## 1T-tin diselenide
DFT-HSE06 results
computed E_g^dir: 1.550 eV
measured: smallest direct gap = 1.97 eV (CdI2 type, single crystal, 77 K, allowed direct transitions, optical absorption edge)

## trigonal Co2Ag (space group P-3m1, trigonal)
EAM (force field) results
lowest ω_opt(Γ) (< 0 if imaginary): 81.68 1/cm

## rhombohedral AgNbS3 (space group R3c, rhombohedral), +3.6% uniaxial deformation along [1-100]
DFT-PBEsol results
computed E_g^dir: 0.452 eV

## cubic GaY3N4 (space group P-43m, cubic)
DFT (LDA) results
formation enthalpy: -1.43 eV per atom

## trigonal K2PtC2 (space group P-3m1, trigonal), strained +5.4% in shear between [11-20] and [1-100]
DFT-PBE results
remark: without LO-TO splitting
top zone-centre optical mode: 1782 1/cm
measured: unstrained K2PtC2 (P-3m1): highest zone-centre phonon = 1840 cm⁻¹ (powder, Raman)

## Hf2Nb3 (space group Fmmm), -0.75% biaxial strain in the (100) plane
DFT-PBE results
DOS near E_F (about ±0.2 eV): 1.590 states/eV per atom
total energy per atom referenced to zero strain: 0.790 meV atom⁻¹
direction-averaged in-plane stress σ_ip (positive for tension): -0.741 GPa

## TiIrNi2Si4 (space group Pm)
PW91 results
formation enthalpy: -0.44 eV per atom

## orthorhombic BaSrZr2O6 (space group Pmm2, orthorhombic)
LAK results
computed bandgap energy: 3.95 eV

## monoclinic Ti2TaNbO8 (space group C2/m, monoclinic)
MACE-MPA-0 (machine-learned potential) results
bulk modulus B_0: 196 GPa

## Zr3Si3N8 (space group R3), -1.5% biaxial strain in the (0001) plane
DFT (LDA) results
computed bandgap energy: 2.44 eV

## orthorhombic NiMn (space group Amm2, orthorhombic)
SevenNet-l3i5 (machine-learned potential) results
cell volume per atom: 10.8 Å³ per atom
measured: NiMn (P4/mmm): volume = 11.89 Å³/atom (diffraction)

## rhombohedral Pb2ZrSnO6 (space group R3m, rhombohedral)
DFT-r2SCAN results
cell volume per atom: 14.3 Å³ per atom

## CaPb3 (space group Pm-3m)
AM05 results
cell volume per atom: 29.6 Å³ per atom
measured: volume = 29.25 Å³/atom (diffraction)

## In3P2Sb (space group I-4m2), at 3 GPa
SevenNet-l3i5 (machine-learned potential) results
lowest ω_opt(Γ) (< 0 if imaginary): 47.32 1/cm

## tetragonal ScVNi2 (space group P4/mmm, tetragonal)
SevenNet-l3i5 (machine-learned potential) results
formation enthalpy: -0.30 eV per atom

## LuAl2GaO6 (space group R3)
DFT-r2SCAN results
electron effective mass: 0.38 m0